{"formula": "NH₄Cl", "sg": "P-43m", "xc": "r2SCAN+D4", "volume per atom [Å^3/atom]": 9.2}
{"formula": "Ga₂AlPdSr₂", "sg": "P-6m2", "xc": "PBEsol", "volume per atom [Å^3/atom]": 24.7}
{"formula": "NaKTeBr₂Cl₄", "sg": "C2", "xc": "PBEsol", "volume per atom [Å^3/atom]": 32.6}
{"formula": "HfSeTe", "sg": "P3m1", "case": "(0001) biaxial strain, ε = +1%", "xc": "HSE06+D3(BJ)", "volume per atom [Å^3/atom]": 26.4}
{"formula": "Al₃AgZr₂", "sg": "R-3m", "xc": "GAM", "volume per atom [Å^3/atom]": 17.9}
{"formula": "chalcopyrite CuBS₂", "xc": "PET-OMAD-S (machine-learned potential)", "volume per atom [Å^3/atom]": 13.7}
{"formula": "WS₂", "sg": "R-3m", "xc": "GFN1-xTB (tight binding)", "volume per atom [Å^3/atom]": 16.5, "experiment": "WS2 (R3m): volume 17.74 Å³/atom (diffraction)"}
{"formula": "SnMgS₂", "sg": "P3m1", "xc": "SCAN", "volume per atom [Å^3/atom]": 24.7}
{"formula": "AuCs₅S₂Se", "sg": "P4/mmm", "xc": "SevenNet-0 (machine-learned potential)", "volume per atom [Å^3/atom]": 51.3}
{"formula": "GaRhFeZr", "sg": "F-43m", "case": "at 3 GPa", "xc": "PET-OMAD-S (machine-learned potential)", "volume per atom [Å^3/atom]": 14.0}
{"formula": "Na₂GeClBr₃", "sg": "Immm", "xc": "rev-vdW-DF2", "volume per atom [Å^3/atom]": 31.0}
{"formula": "AuS", "sg": "C2/m", "case": "(100) biaxial strain, ε = -2.25%", "xc": "rev-vdW-DF2", "volume per atom [Å^3/atom]": 21.6}